In the lab, unstrained AgCuS (room-temperature orthorhombic (beta), Cmc21) shows a band gap of 0.9 eV (optical diffuse reflectance). GGA-PBEsol gives AgCuS (space group Cmcm) (-1.2% uniaxial strain along [100]) (remark: doubtful: it relaxed to a cell whose proportions differ from the given one's by over 8%) a theoretical E_g (direct) of 0.779 eV. LAK gives BaSrZr₂O₆ (space group P4/mmm, #123) (under biaxial strain of -0.75% in the (001) plane) a theoretical E_g (direct) of 4.208 eV. GGA-PBE predicts that Ta₂NbSbO₁₀ (space group Pm, #6) (under uniaxial strain of -1% in the [100] direction) has a theoretical E_g (direct) of 1.938 eV. rVV10 gives Li₂BiNbO₆ (space group P4/m, #83) (at 16 GPa) a theoretical E_g (direct) of 0.550 eV. r²SCAN predicts that AlScInN3 (space group P3m1) has a theoretical E_g (direct) of 2.698 eV. HSEsol predicts that AgBiF₄ (space group Cmmm, #65) has a theoretical E_g (direct) of 3.217 eV. In the lab, unstrained MgF2 (P42/mnm) shows an optical gap of 11.8 eV (single crystal). r²SCAN gives rutile MgF₂ (space group P4₂/mnm, #136) (+2% (001) biaxial strain, out-of-plane dimension fixed) a theoretical E_g (direct) of 7.559 eV. HSE06@PBE gives KAgBr₂ (space group P3̄m1, #164) a theoretical E_g (direct) of 3.691 eV. When unstrained AlSb (zincblende, F-43m) is measured, the smallest direct gap is 2.3 eV (0 K, at zone centre). PBEsol+SOC predicts that wurtzite AlSb (under biaxial strain of +1.2% in the (0001) plane) has a theoretical E_g (direct) of 0.488 eV. r²SCANh gives HgZn2Sn3P6 (space group P-4m2) a theoretical E_g (direct) of 0.807 eV. GW (G0W0@PBE) predicts that ordered Sc₀.₅Ga₀.₅N (space group R3̄m, #166) (under biaxial strain of +1% in the (101̄0) plane) has a theoretical E_g (direct) of 3.617 eV. PBE+D4 predicts that Al₃P₂Sb (space group P3m1, #156) has a theoretical E_g (direct) of 0.778 eV.